WC run on Cd2HgZnS4 in Cm finished: volume per atom = 23.8 Å³/atom
DFT (r2SCAN) run on RbAcTe2 in P63/mmc finished: volume per atom = 44.1 Å³/atom
HISS run on Y2AlSi2 in Immm, -1% biaxial strain in the (001) plane finished: volume per atom = 19.8 Å³/atom; vs experiment: unstrained Y2AlSi2 (Immm): volume 20.17 Å³/atom (diffraction)
SevenNet-0 (machine-learned potential) run on Ir4NbV3 in I4/mmm finished: volume per atom = 14.6 Å³/atom
DFT-PBEsol run on MgNbGa2 in P4/mmm finished: volume per atom = 16.2 Å³/atom
DFT-PBEsol run on YZrCu in P4/nmm finished: volume per atom = 21.7 Å³/atom
optB88-vdW run on V2Rh2ZnIn in P4mm finished: volume per atom = 15.6 Å³/atom
DFT-PBEsol run on Ca2PCl in R-3m finished: volume per atom = 24.6 Å³/atom
r2SCAN+D3(BJ) run on V2Pt2S6TeSe in Cm finished: volume per atom = 19.6 Å³/atom
AM05 run on ordered IrIn0.5Ga0.5 in P4/mmm finished: volume per atom = 15.1 Å³/atom
PET-MAD-S 1.6 (machine-learned potential) run on CsTlSnF6 in P312 finished: volume per atom = 23.4 Å³/atom
SevenNet-l3i5 (machine-learned potential) run on MgMn2NAs in Cmcm finished: volume per atom = 13.1 Å³/atom